Computed values

Crystal  Symmetry  Case  Theory  Remark  Result  experimental value
YRu₂Ge₂  I4/mmm  (100) face, 8.4 Å film  WC  -  density of states within about 0.2 eV of the Fermi level 0.886 states/eV per atom  -
Ca₂Zn₃Al  Cm  -  DFT-PBEsol  -  bulk modulus 52 GPa  -
Pd₂CuSn  P4/mmm  neutral V_Cu center, 32-atom cell  DFT-r2SCAN  -  density of states within about 0.4 eV of the Fermi level 0.358 states/eV per atom  -
La5CSe4  I4  -  DFT-r2SCAN  -  density of states within about 0.4 eV of the Fermi level 0.463 states/eV per atom  -
FeBi₂HfO₆  P2₁/c  Pb_Bi center, 1 in 8  DFT-r2SCAN  -  lattice constant a 5.601 Å; lattice constant b 5.900 Å; lattice constant c 9.657 Å; mean distance from the doped site to its 3 nearest neighbours 2.473 Å; change in volume per atom 0.029 %  -
Mg2Cd4S5Se  Cm  Mn substituting for Cd (site 2 of 4), 1 in 12  DFT (LDA)  -  net spin moment of the cell 5 μB; largest spin moment on one atom 4.648 μB  -
InAl₇P₆As₂  Cm  neutral As_Al center (site 4 of 7), 32-atom cell  DFT-HSE06  -  mean outward shift of the defect site's first shell of neighbours 0.113 Å; largest shift of a host atom 0.131 Å  -
Cu5Se2O  P21/m  S substituting for Se, 1 in 8  DFT-r2SCAN  -  density of states within about 0.4 eV of the Fermi level 0.362 states/eV per atom  -
Pt₅NiAs  Pmmm  Zn_As center, 1 in 4  DFT-PBEsol  -  density of states within about 0.4 eV of the Fermi level 1.137 states/eV per atom; net spin moment of the cell 0.000 μB; largest spin moment on one atom 0.705 μB  -
MoMnFeGa  F4̄3m  (110) face, 6.1 Å film  DFT-r2SCAN  doubtful  net magnetic moment 1.29 μB per atom  -
Ti  R3̄m  -  DFT-PBEsol  -  volume 16.8 Å³ per atom  Ti (P63/mmc): volume 17.64 Å³/atom (diffraction)
In5GaS8  I-4  neutral S vacancy (next to 1 Ga and 3 In), 28-atom cell  r2SCAN+SOC  -  density of states within about 0.4 eV of the Fermi level 0.162 states/eV per atom  -
Pt5AgZn6  Cmmm  (010) surface, 6.0 Å film  DFT-PBEsol  -  density of states within about 0.2 eV of the Fermi level 0.317 states/eV per atom  -
CdZn₃Se₂Te₂  Cm  (010) face, 6.3 Å film  r2SCAN+D3(BJ)  -  electron affinity 3.44 eV  -
Sr4BiBr5  C2/m  neutral Br vacancy (site 2 of 3), 30-atom cell, from the pure elements  r2SCAN+D4  doubtful: it includes the strain energy of another functional's geometry  formation energy 4.65 eV  -
MgZn₂SeTe₂  P3m1  I_Te center (next to 3 Mg and 1 Zn), 1 in 18  DFT-HSE06  -  calculated widest gap near the Fermi level 1.486 eV; calculated gap between filled and empty levels 0.000 eV  -
In₃GaP₃Sb  Amm2  (010) face, 20.9 Å film  DFT-HSE06  -  ionization potential 4.86 eV  -
Bi2Te3-type In₂Te₃  -  Re_In center, 1 in 14  r2SCAN+rVV10  -  lattice constant a 4.274 Å; lattice constant c 29.43 Å; mean distance from the doped site to its 6 nearest neighbours 2.699 Å; change in volume per atom 0.707 %  -
CrPt₁₂Pd₃  P4/mmm  -  DFT-PBEsol  -  bulk modulus 267 GPa  -
Co₂PtNi₄  Imm2  (100) face, 5.1 Å film  WC  -  net magnetic moment 1.01 μB per atom  -
Pt₃Ag₅  P4/mmm  Mg_Ag center (site 2 of 3), 1 in 20  DFT-HSE06  -  density of states within about 0.4 eV of the Fermi level 0.507 states/eV per atom  -
HfV3Ga2N2  P3m1  P substituting for N (next to 3 Hf and 3 V), 1 in 8  PET-MAD-S 1.6 (machine-learned potential)  -  substitution energy 2.76 eV  -
UGeTe  I4/mmm  neutral U vacancy, 30-atom cell  BEEF-vdW  -  density of states within about 0.4 eV of the Fermi level 1.643 states/eV per atom; spin polarisation near the Fermi level 66.34 %; net spin moment of the cell 15.86 μB; largest spin moment on one atom 1.916 μB  -
Cu5CoPt2Ni6  Cm  -  DFT-r2SCAN  doubtful: the cell and its end members may not have kept one structure  energy of mixing from Cu5Co3Ni6 and Cu5Pt3Ni6 in the Cm structure 9.808 meV/atom  -
ScCu₅  F4̄3m  neutral V_Sc center, 48-atom cell  r2SCAN+D3(BJ)-ATM  -  density of states within about 0.4 eV of the Fermi level 0.510 states/eV per atom  -
Cu3AsS4  Pmn21  -  GW (G0W0 from HSE06)  -  calculated widest gap near the Fermi level 0.755 eV; calculated gap between filled and empty levels 0.725 eV  band gap 1.24 eV
ZrNbGa  I4/mmm  (100) surface, 7.6 Å film  DFT-r2SCAN  -  density of states within about 0.2 eV of the Fermi level 0.944 states/eV per atom  -
KAsF₆  C2/m  -  DFT-PBEsol  -  lowest optical phonon at the zone centre (negative if imaginary) -38.49 cm⁻¹  -
Fr2PdH6  Fm-3m  (110) surface, 12.8 Å film  r2SCAN+rVV10+SOC  doubtful: it includes the strain energy of another functional's geometry  surface energy 0.22 J/m²  -
CoPtCu₄  P3̄m1  -  PET-OMat-S (machine-learned potential)  -  elastic constant C44 49.18 GPa; Poisson's ratio (Hill average) 0.329; longitudinal speed of sound in a polycrystal 4.716 km/s; transverse speed of sound in a polycrystal 2.382 km/s; elastic Debye temperature 342.3 K  -
TiCuAg₃Al  Amm2  -  DFT-r2SCAN  -  density 8.183 g/cm³; mean distance to the nearest neighbour 2.700 Å; lattice constant a 4.574 Å; lattice constant b 4.619 Å; lattice constant c 8.875 Å; mean distance from Cu to its 14 nearest neighbours 2.909 Å  -
Cs₂HgI₄  P2₁  neutral Csᵢ center, 28-atom cell  DFT-HSE06  doubtful  net spin moment of the cell 1 μB  -